* RuWNiAl (F-43m), on the lattice of RuCoNiAl: DFT (PBE) total magnetic moment per atom 0.0 μB per atom
* Ti-Cr-Al-Sn compound Ti4Cr2AlSn4 (Immm): DFT (PBE) total magnetic moment per atom 0.2 μB per atom
* Mn6SnGeC2 (P4/mmm), uniaxial strain ε = +2% along [001]: DFT (PBE) total magnetic moment per atom 0.7 μB per atom; vs experimental value: unstrained MnSn0.166667Ge0.166667C0.333333 (alloy, Pm-3m): saturation moment per atom = 0.144 μB (1.8 K, isothermal magnetization M(H))
* ZnMn2Te3 (P-3m1): HSEsol total magnetic moment per atom 0.0 μB per atom
* titanium vanadium niobium oxide (TiV2NbO8) (Cmm2), -3% [001] uniaxial strain, lateral dimensions fixed: AM05 total magnetic moment per atom 0.2 μB per atom
* AgPdMn2As2 (P-4m2): DFT (PBE) (remark: not the ground state) total magnetic moment per atom 1.4 μB per atom
* barium lanthanum ruthenium oxide (Ba2LaRuO6) (R-3), under 5 GPa pressure: DFT (PBEsol) total magnetic moment per atom 0.3 μB per atom
* barium iron sulfide (BaFe2S4) (P6322): LAK total magnetic moment per atom 0.0 μB per atom
* hafnium niobium vanadium oxide (HfNb2VO8) (Cmmm): DFT (PBE) total magnetic moment per atom 0.2 μB per atom
* MnCuAlSn (P4mm), +3.6% biaxial strain in the (001) plane, other dimensions held: DFT (PBE) total magnetic moment per atom 0.0 μB per atom
* MnFePt6 (P4/mmm): r2SCAN meta-GGA total magnetic moment per atom 1.2 μB per atom
* EuMnCoAs2 (I-4m2), +1.2% uniaxial strain along [110]: DFT (PBEsol) total magnetic moment per atom 1.4 μB per atom